Calculated properties

| Compound | Symmetry | Case | Functional | Remark | Result | experiment |
|---|---|---|---|---|---|---|
| intermetallic SrTiPt₂Sn | I-4m2, tetragonal | - | HSE06 | - | lowest optical phonon at the zone centre (negative if imaginary) 77.09 cm⁻¹ | - |
| VWP2 | Pmc21 | - | r²SCAN+SOC | - | volume 13.9 Å³ per atom | - |
| strontium bismuth oxide (SrBi₂O₆) | P-31m, trigonal | at 12 GPa | PBE0 | - | computed band gap 3.70 eV | SrBi2O6 (P-31m) at ambient pressure: optical gap = 2.0 eV (diffuse reflectance) |
| 1T-hafnium(IV) sulfide | - | uniaxial [1-100] strain of +1.2% | rev-vdW-DF2 | without LO-TO splitting | top optical phonon 325 cm⁻¹ | unstrained HfS2 (1T, P-3m1): highest zone-centre phonon = 340.2 cm⁻¹ (300 K, Raman scattering) |
| Hf₄N₂AsTe | P-6m2, hexagonal | - | SevenNet-l3i5 (machine-learned potential) | - | elastic constant C44 50.50 GPa; Poisson's ratio (Hill average) 0.348; longitudinal speed of sound in a polycrystal 4.327 km/s; transverse speed of sound in a polycrystal 2.090 km/s; elastic Debye temperature 276.5 K | - |
| Na₂BF₅ | I4₁/amd, tetragonal | - | r²SCAN | - | energy of formation -3.08 eV per atom | - |
| intermetallic HfCo₂Ga | Fm-3m, cubic | - | AM05 | - | density of states within about 0.2 eV of the Fermi level 0.532 states/eV per atom; mean Fermi velocity 3.224 10⁵ m/s; spin polarisation near the Fermi level 39.28 %; largest spin moment on one atom 0.517 μB | - |
| TaNi2Si3 | P-4m2 | - | LDA | - | volume 13.8 Å³ per atom | - |
| indium tin fluoride (In₂SnF₄) | I4/mmm, tetragonal | in the unit cell of In₂PbF₄ | HSE06 | - | computed smallest direct gap 2.888 eV | - |
| intermetallic CaMgZn₂Al | I-4m2, tetragonal | -1.5% (001) biaxial strain | PBEsol | without LO-TO splitting | top optical phonon 285 cm⁻¹ | - |
| Ba₂Sr₂InGa₃Al₄ | I4mm, tetragonal | +1.5% shear deformation between [110] and [001] | PBEsol | - | lowest optical phonon at the zone centre (negative if imaginary) 64.11 cm⁻¹ | - |
| rubidium potassium iridium oxide (Rb₂KIrO₆) | Fm-3m, cubic | - | PBEsol | - | extinction coefficient at 193 nm 1.435 | - |
| gallium aluminum arsenide (Ga₂AlAs₃) | P3m1, trigonal | - | PBEsol | without LO-TO splitting | top optical phonon 364 cm⁻¹ | - |
| sodium gadolinium selenide (NaGdSe₂) | R-3m, rhombohedral | - | PBEsol0 | - | net moment 1.75 μB per atom | - |
| Mg₄ZnS₃Se₂ | Cm, monoclinic | - | MACE-MPA-0 (machine-learned potential) | - | shear modulus (Hill average) 20.01 GPa; Young's modulus (Hill average) 53.44 GPa; highest zone-centre vibration of the computed cell 335.4 cm⁻¹; energy of mixing from Zn5S3Se2 and Mg5S3Se2 in the Cm structure 11.40 meV/atom; Poisson's ratio (Hill average) 0.336; longitudinal speed of sound in a polycrystal 5.310 km/s | - |
| Sn4SSe3 | R-3m | -1.2% uniaxial strain along [1-100] | PET-OMAD-S (machine-learned potential) | - | volume 25.5 Å³ per atom | - |
| alpha-CdSO4 | Pmn21 | at 8 GPa | r²SCAN | - | shear modulus (Hill average) 36.18 GPa; Young's modulus (Hill average) 98.67 GPa; Poisson's ratio (Hill average) 0.364; longitudinal speed of sound in a polycrystal 5.737 km/s; transverse speed of sound in a polycrystal 2.655 km/s | - |
| Cs3LaSc2S6 | Cm | - | r²SCAN+SOC | doubtful: it includes the strain energy of another functional's geometry | energy of formation -2.03 eV per atom | - |
| intermetallic Ta₈MnMo | P-1, triclinic | at 7.5 GPa | PBEsol | without LO-TO splitting | top optical phonon 245 cm⁻¹ | - |
| 4H-zinc monosulfide | - | uniaxial [0001] strain of +0.8% | MGGAC | - | computed smallest direct gap 3.321 eV | unstrained ZnS (4H, P63mc): band gap = 3.85 eV |
| Mo2Ge | P-3m1 | - | SevenNet-l3i5 (machine-learned potential) | - | volume 15.5 Å³ per atom | - |
| titanium molybdenum indium carbide (TiMoInC) | P-6m2, hexagonal | - | PET-OMAD-S (machine-learned potential) | - | volume 14.4 Å³ per atom | - |
| Hg4Zn3Se2Te5 | R3m | +0.8% biaxial strain in the (11-20) plane | Stillinger-Weber (force field) | - | energy relative to the unstrained cell 0.888 meV/atom; mean in-plane stress, positive in tension 0.590 GPa | - |
| tin cobalt germanide (SnCo₃Ge₂) | P6/mmm, hexagonal | - | PBEsol | - | volume 14.2 Å³ per atom | - |
| zirconium hafnium niobium nitride (ZrHfNbN₃) | P3m1, trigonal | - | r²SCAN | - | volume 11.5 Å³ per atom | - |
| intermetallic NiLi₇ | Fm-3m, cubic | - | HSE06 | - | volume 16.3 Å³ per atom | - |
| Cs₂BaZn₂Se₃S | Cm, monoclinic | - | PBEsol | - | lowest optical phonon at the zone centre (negative if imaginary) 38.67 cm⁻¹; mean electronic relative permittivity 4.969; long-wavelength refractive index (mean over directions) 2.229 | - |
| Na3CuAgAuC6 | Cm | - | r²SCAN+SOC | - | energy of formation 0.22 eV per atom | - |
| Pd3InCu2 | P-3m1 | - | MACE-MPA-0 (machine-learned potential) | - | shear modulus (Hill average) 37.84 GPa; Young's modulus (Hill average) 102.8 GPa; elastic constant C11 161.1 GPa; elastic constant C12 83.35 GPa; elastic constant C13 100.8 GPa; elastic constant C33 212.7 GPa | - |
| intermetallic Pd₄NiAu | P4/mmm, tetragonal | - | EAM (force field) | - | shear modulus (Hill average) 43.18 GPa; Young's modulus (Hill average) 119.7 GPa; elastic constant C11 244.7 GPa; elastic constant C12 122.3 GPa; elastic constant C13 159.6 GPa; elastic constant C33 197.7 GPa | - |
| Be₂PN₃ | Cmc2₁, orthorhombic | - | LDA | - | energy of formation -1.31 eV per atom | - |
| strontium silver sulfide (SrAg₂S₂) | P-3m1, trigonal | - | PET-MAD-S 1.6 (machine-learned potential) | - | elastic constant C44 18.85 GPa; Poisson's ratio (Hill average) 0.329; longitudinal speed of sound in a polycrystal 3.959 km/s; transverse speed of sound in a polycrystal 1.997 km/s; elastic Debye temperature 236.4 K | - |